1. scandium aluminate in C2/m, no. 12, +1.6% biaxial strain in the (001) plane, other dimensions held: PBEsol mean distance to the nearest neighbour 1.842 Å, shortest distance from Sc to its first shell of neighbours 2.045 Å, longest distance from Sc to its first shell of neighbours 2.202 Å
2. Be5CdO6 in Cm: PBEsol+U computed smallest direct gap 2.540 eV
3. Rb2MgZnH6 in Fm-3m: HSE06@PBE computed smallest direct gap 1.919 eV
4. yttrium in R-3m, no. 166, at 6 GPa: MEAM (force field) enthalpy relative to the hcp structure 17.63 meV/atom
5. ReMoSe4 in P-6m2, no. 187: PBE magnetic moment 0.02 μB/atom
6. ordered Ta0.25Nb0.75Se2 in P2/m, no. 10, +1.5% uniaxial strain along [100]: MACE-MPA-0 (machine-learned potential) energy relative to the unstrained cell 0.647 meV/atom, uniaxial stress, positive in tension 0.558 GPa
7. GeSi2C3 in P63mc, no. 186, -2.4% biaxial strain in the (11-20) plane: MACE-MPA-0 (machine-learned potential) energy relative to the unstrained cell 18.67 meV/atom, mean in-plane stress, positive in tension -11.51 GPa
8. Sb2WO6 in Aea2, no. 41, -1% biaxial strain in the (010) plane: PBEsol lattice constant a 5.261 Å, lattice constant b 17.15 Å, lattice constant c 5.365 Å, density 7.182 g/cm³, mean distance to the nearest neighbour 1.938 Å, shortest distance from Sb to its first shell of neighbours 2.039 Å [experimental value: unstrained Sb2WO6 (tungstibite, P21212): density 6.9 g/cm³ (single crystal)]
9. rhombohedral BFO: r2SCAN largest spin moment on one atom 3.943 μB [experimental value: ordered moment 4.11 μB (rhombohedrally distorted perovskite, single crystal, for Fe)]
10. palladium dioxide in P42/mnm, no. 136: PBE computed band gap 0.00 eV
11. MoIrO5 in Amm2, no. 38, -1.2% biaxial strain in the (001) plane: rSCAN density of states within about 0.2 eV of the Fermi level 0.235 states/eV per atom
12. CdSrO2 in R-3m, no. 166: LDA bulk modulus 128 GPa